r²SCAN gives Ba2AgO3 [Immm] a net spin moment of 0.0 Bohr magnetons per atom.

r²SCAN predicts that Ca2NdSbO6 [P21/c] has a formation energy from the elements of -2.8 eV/atom.

HSE predicts that BiAuO2 [C2/c] has a calculated bandgap of 1.4 eV.

r²SCAN predicts that cubic Y2O3 [Ia-3] (no spin) has an atomic volume of 15 Å^3/atom. When Y2O3 (Ia-3) is measured, the volume is 14.87 Å³/atom (diffraction).

r²SCAN gives Cr1 Ge1 Rh1 [P-62m] a largest site-resolved magnetic moment of 3.39 μB, a saturation magnetisation μ_0M_s of 0.33 T, an unsigned degree of spin polarisation at E_F of 31 % and an energy gain of the FM state over the most stable alternative spin configuration of -172 meV per magnetic atom.

r²SCAN gives the (116) surface plane of In1 Sc1 Sn1 [I4_1/amd] a non-dissociative CO2 adsorption energy with the r2SCAN functional of -1.74 eV.

r²SCAN gives KNa2BN2 [I4/mmm] a formation energy from the elements of -0.7 eV/atom.

r²SCAN gives PdGe2Si21O48 [C2] a bulk modulus K of 36 GPa.

HSE predicts that NiHf15O32 [P1] has a calculated bandgap of 2.6 eV.

r²SCAN gives Fe5 In2 Si1 [I4/mmm] a largest site-resolved magnetic moment of 2.74 μB, a saturation magnetisation μ_0M_s of 0.00 T, an unsigned degree of spin polarisation at E_F of 0.00 % and an energy gain of the FM state over the most stable alternative spin configuration of -29 meV per magnetic atom.

r2SCANh gives O16 Sn7 W1 [C2] a calculated bandgap of 0.1 eV.

r2SCAN+U gives Ba1 K2 Mn1 O8 V2 [P-3m1] an atomic volume of 15 Å^3/atom. Measurements on it find a volume of 15.02 Å³/atom (293 K, diffraction).

r2SCAN+rVV10 predicts that Cs2 N2 O5 [Ima2] has a D_calc of 3.75 g cm⁻³, a ΔE vs. competing phases of 13 meV per atom and a cohesive energy of the solid of 3.91 eV/atom.

r²SCAN gives SmPt4Al6 [P-6m2] (remark: 4f moments left out) a net spin moment of 0.0 Bohr magnetons per atom.

G0W0@r2SCAN (with r2SCAN's spin-orbit coupling added) predicts that In5 P3 S3 [Cm] has a calculated E_g^dir (G0W0+SOC) of 1.95 eV and a calculated E_g,dir − E_g (G0W0+SOC) of 0.00 eV.

HSE predicts that Sr2CeO4 [Pbam] has a calculated smallest valence-to-conduction band separation at the same k-point of 4.28 eV.